Simulation summary

r2SCAN meta-GGA gives L12 LaPd₃ a cell parameter a of 4.203 angstrom. In experiments on LaPd3 (Pm-3m), a = 4.228 Å (diffraction). GGA-PBEsol gives an I-on-Se substitution in monoclinic PdSeS [P2₁/c, monoclinic] (1 in every 8 substituted) a cell parameter a of 5.546 angstrom, a unit-cell edge length b of 5.679 angstrom, a c lattice constant of 7.984 angstrom, an average distance from the dopant site to its 3 nearest neighbors of 2.764 angstrom and a per-atom volume change ΔV/V0 of 5.093 %. GGA-PBE predicts that In substituting for Zn (site 2 of 3) in MgZn5O6 [R3] (1 in 10) has a cell parameter a of 5.761 angstrom, a c lattice constant of 16.03 angstrom, an average distance from the dopant site to its 4 nearest neighbors of 2.131 angstrom and a per-atom volume change ΔV/V0 of 3.519 %. GGA-PBEsol predicts that Ga substituting for Si in 3C-SiC [F-43m] (1 in 27) has a cell parameter a of 4.367 angstrom, an average distance from the dopant site to its 4 nearest neighbors of 1.991 angstrom and a per-atom volume change ΔV/V0 of 0.705 %. GGA-PBEsol gives Sn2SiGe [P-4m2] a cell parameter a of 4.281 angstrom, a c lattice constant of 6.057 angstrom, a mass density of 5.058 g cm⁻³, a mean nearest-neighbour (NN) spacing of 2.614 angstrom, a mean bond length at the Ge site for 4-fold coordination of 2.638 angstrom and a mean bond length at the Sn site for 4-fold coordination of 2.622 angstrom. r2SCAN meta-GGA gives a P-on-C substitution (next to 6 Nb) in trigonal TiNb₃Al₂C₂ [P3m1, trigonal] (1 in every 8 substituted) a cell parameter a of 3.122 angstrom, a c lattice constant of 13.95 angstrom, an average distance from the dopant site to its 6 nearest neighbors of 2.318 angstrom and a per-atom volume change ΔV/V0 of 2.592 %. r2SCAN meta-GGA predicts that TiTaVN3 [C2] has a cell parameter a of 5.213 angstrom, a unit-cell edge length b of 9.095 angstrom, a c lattice constant of 3.011 angstrom, a mass density of 9.168 g cm⁻³, a mean nearest-neighbour (NN) spacing of 2.103 angstrom and a mean bond length at the Ta site for 6-fold coordination of 2.145 angstrom. r2SCAN meta-GGA predicts that an Al-on-Si substitution in orthorhombic ScNbSi [Fmmm, orthorhombic] (with 8.33% aluminum) has a cell parameter a of 5.173 angstrom, a unit-cell edge length b of 8.839 angstrom, a c lattice constant of 9.320 angstrom, an average distance from the dopant site to its 10 nearest neighbors of 2.741 angstrom and a per-atom volume change ΔV/V0 of 0.688 %.